crystal; symmetry; case; functional; remark; result; lab value
Ag3Cu3Sn2; Pm; -; PET-OMat-S (machine-learned potential); -; heat of formation 0.04 eV/atom; -
ordered HgS0.5Te0.5; #156; on the lattice of Cd2STe; LDA; -; lowest optical-branch frequency at the BZ center (negative for an imaginary mode) 11.09 cm-1; -
YSc2InN4; Pmm2; -2% biaxial strain in the (001) plane; PBEsol; -; "distance from Y to its farthest first-shell neighbor 2.380 angstrom; strain component in the direction normal to (001) 1.224 %"; -
B2 TiAu; #221; -; PBE; -; volume per atom 17.5 Å^3/atom; volume 17.23 Å³/atom (diffraction)
Bi2SbTe3; P-3m1; -; PET-OMat-S (machine-learned potential); doubtful: it relaxed to a cell whose proportions differ from the given one's by over 8%; "Voigt–Reuss–Hill shear modulus 20.58 GPa; E_VRH 53.70 GPa; stiffness matrix element C11 88.01 GPa; stiffness matrix element C12 48.56 GPa; stiffness matrix element C13 31.24 GPa; stiffness matrix element C33 46.66 GPa"; -
ordered CdSe0.5Te0.5; #156; +2.4% biaxial strain in the (0001) plane; PBE+D3(BJ); -; volume per atom 32.6 Å^3/atom; -
B2Nb2SO7; Cm; -; PBE0@PBE; -; calculated lowest direct bandgap 3.227 eV; -
RhSi; P21/c; -0.5% biaxial strain in the (100) plane; PET-OMAD-S (machine-learned potential); -; "energy difference ΔE with respect to the unstrained lattice 0.823 meV atom⁻¹; average in-plane stress (σxx + σyy)/2 (tensile > 0) -1.964 GPa"; -
RuSi2; #225; -; PET-OMat-S (machine-learned potential); -; volume per atom 15.3 Å^3/atom; -
SeS2; #5; C2 order with 33% unlike pairs; PBE+D3(BJ); -; volume per atom 23.8 Å^3/atom; -
MoVS4; #187; +0.5% biaxial strain in the (0001) plane; PBE+D3(BJ); -; net magnetization 0.13 μ_B/atom; -
ordered Zr0.75Ti0.25N; #47; +0.8% biaxial strain in the (010) plane; PBE; -; "distance from Zr to its farthest first-shell neighbor 2.322 angstrom; strain component in the direction normal to (010) -0.380 %"; -
ordered In0.75Ga0.25Te; -; 2D slab, +3% biaxial strain in its plane; BLYP; -; conduction band minimum below the vacuum level 4.15 eV; -
ScSbSeTe2; -; 2D slab; revTPSS; doubtful; valence band maximum below the vacuum level 5.76 eV; -
Cd4TeSSe2; P3m1; -3% biaxial strain in the (0001) plane; PBEsol; -; volume per atom 27.6 Å^3/atom; -
Hg2Sb2Te5; #156; P3m1 order with 43% unlike pairs; PBE+D3(BJ); -; DOS within ~0.4 eV of EF 0.436 states/eV per atom; -